According to r²SCAN, Cd3MgZn2O6 in P31m has a hole effective mass m_h* harmonically averaged over directions of 0.551 m₀.

According to PET-MAD-S 1.6 (machine-learned potential), orthorhombic HfSnO4 in Pmma (-3% biaxial strain in the (100) plane) has a volume per atom of 20 Å³ per atom.

At the PBEsol level, a 2D sheet of tin(II) oxide (+1% uniaxial strain along a shortest lattice vector) shows a mean NN distance of 2.222 Å, a vertical height h between the lowest and highest atoms of 2.356 Å, a smallest first-neighbour distance of oxygen of 2.222 Å, a maximum first-shell bond length around oxygen of 2.232 Å and an in-plane lateral strain of -1.090 %.

At the r²SCAN level, orthorhombic Ti2IrNiSi2 in Pmn21 (+1.5% biaxial strain in the (100) plane) shows a maximum first-shell bond length around iridium of 2.419 Å and a strain perpendicular to the (100) plane of -1.533 %.

At the PBE0@PBE level, rhombohedral NaLiTaNbO6 in R3 (-0.5% uniaxial strain along [1-100]) shows a calculated E_g^dir of 5.813 eV.

When WSe2 (P63/mmc) at ambient pressure is measured, the volume is 20.26 Å³/atom (diffraction). According to rev-vdW-DF2, 2H-tungsten(IV) selenide in P63/mmc (at 2 GPa) has a volume per atom of 20 Å³ per atom.

At the PBEsol level, orthorhombic Pt2Pd2GeNi in Pmmm (on the lattice of Pt2Pd2GeSi) shows a density of electronic states g(E) within roughly 0.2 eV on either side of the Fermi level of 0.883 states/eV per atom, a spin polarization near E_F of -53.32 % and a highest spin moment of any atom of 0.852 μ_B.

At the MACE-MPA-0 (machine-learned potential) level, tetragonal Ag2HgO2 in I4/mmm shows an incompressibility of 73 GPa.

Experiment gives KAg2PS4 (I-42m) at ambient pressure an optical gap of 2.92 eV (at an unstated temperature, from a Tauc plot). According to LDA (VWN), KAg2PS4 in I-42m (at 2 GPa) has a calculated VBM–CBM gap of 1.0 eV.

At the optB88-vdW level, trigonal TaNbCN in P3m1 (+2.4% biaxial strain in the (0001) plane, other dimensions held) shows a calculated VBM–CBM gap of 0.0 eV.

According to r²SCAN, a 2D sheet of calcium dichloride has an ionization potential (IP) of 8.6 eV.

When unstrained Si3N4 (P63/m) is measured, the volume is 10.40 Å³/atom (295 K, diffraction). According to CHGNet 0.3.0+D3(BJ) (machine-learned potential), β-trisilicon tetranitride in P63/m (-0.5% uniaxial strain along [0001]) has a volume per atom of 10 Å³ per atom.

According to PET-OMat-S (machine-learned potential), orthorhombic Co2PtNi in Pmmm has a volume per atom of 12 Å³ per atom.

Experiment gives AlAs (F-43m) a volume of 22.67 Å³/atom (diffraction). At the rSCAN level, B1 aluminium arsenide shows a volume per atom of 18 Å³ per atom.

At the PBE level, orthorhombic AsTaO4 in Cmmm (started as Cmmm) shows a volume per atom of 12 Å³ per atom.

In experiments on ScN (Fm-3m), the volume is 11.46 Å³/atom (diffraction). At the PBEsol level, hexagonal scandium(III) nitride in P63/mmc shows a volume per atom of 12 Å³ per atom.

At the r²SCAN level, In3AlB2N6 in Cm (at 10 GPa) shows an a-axis lattice constant of 11.91 Å, a cell length b of 3.073 Å, a lattice constant c of 7.150 Å, a density of 6.250 g cm⁻³, a mean NN distance of 1.723 Å and a smallest first-neighbour distance of nitrogen of 1.485 Å.

At the MEAM (force field) level, trigonal CoCu in P3m1 shows a volume per atom of 12 Å³ per atom.

According to r²SCAN, monoclinic HfSn2PtSe8 in C2/m has a volume per atom of 26 Å³ per atom.

Experimentally, unstrained InBO3 (R-3c) has a volume of 10.36 Å³/atom (296 K, diffraction). At the PET-OMAD-S (machine-learned potential) level, calcite-type indium(III) borate (-3% biaxial strain in the (10-10) plane) shows a volume per atom of 10 Å³ per atom.

At the PBEsol level, tetragonal YAlN2 in P4/mmm (on the lattice of YScN2) (remark: without LO-TO splitting) shows a maximum zone-center phonon frequency (no LO-TO splitting) of 540 cm-1.

At the PBEsol level, hexagonal-diamond Ge in P63/mmc (+0.75% biaxial strain in the (0001) plane) shows a strain perpendicular to the (0001) plane of -0.321 %.

At the PBEsol level, monoclinic ScAl5N6 in C2/m (+1% uniaxial strain along [010]) shows an a-axis lattice constant of 5.045 Å, a cell length b of 8.861 Å, a lattice constant c of 5.042 Å, a density of 4.115 g cm⁻³, a mean NN distance of 2.007 Å and a smallest first-neighbour distance of scandium of 2.142 Å.

At the PBE level, tetragonal PbSn in I-4m2 shows a volume per atom of 31 Å³ per atom.

At the PBE level, a 2D sheet of NbSn2SSe5 (-1% biaxial strain in its plane) shows a density of electronic states g(E) within roughly 0.2 eV on either side of the Fermi level of 0.219 states/eV per atom, an energy relative to the unstrained structure of 1.988 meV atom⁻¹ and an average in-plane stress σ_2D (+ tensile, − compressive) of -0.717 N/m.

According to PBEsol, tetragonal GeSn4S2Te3 in I4mm (at 1 GPa) has a volume per atom of 27 Å³ per atom.

According to LDA, monoclinic GaAl2BN4 in Cm has a conduction-band effective mass of 0.35 m₀.

At the r²SCAN level, hexagonal Ag2O in P-3m1 (+4.5% biaxial strain in the (0001) plane, other dimensions held) shows a density of electronic states g(E) within roughly 0.2 eV on either side of the Fermi level of 0.612 states/eV per atom, a mean Fermi velocity ⟨v_F⟩ of 3.429 10⁵ m/s, an energy relative to the unstrained structure of 31.13 meV atom⁻¹ and an average in-plane stress (tensile positive) of 7.171 GPa.

According to WC, monoclinic ordered AlP0.375As0.625 in Cm (Cm order with 46% unlike pairs) (remark: doubtful: it includes the strain energy of another functional's geometry) has an E_form of -0.5 eV per atom.

At the PBEsol level, HfZrO4 in Pc (-0.5% biaxial strain in the (001) plane) shows a conduction-band effective mass of 1.76 m₀.

According to PBEsol, TaNbCo4 in R-3m (+4.5% biaxial strain in the (0001) plane) has a density of electronic states g(E) within roughly 0.4 eV on either side of the Fermi level of 1.555 states/eV per atom, a spin polarization near E_F of -13.14 %, a highest spin moment of any atom of 0.791 μ_B and an average in-plane stress (tensile positive) of 17.65 GPa.

According to LDA, orthorhombic HfTa3Si4 in Pmmm has a density of electronic states g(E) within roughly 0.2 eV on either side of the Fermi level of 0.404 states/eV per atom.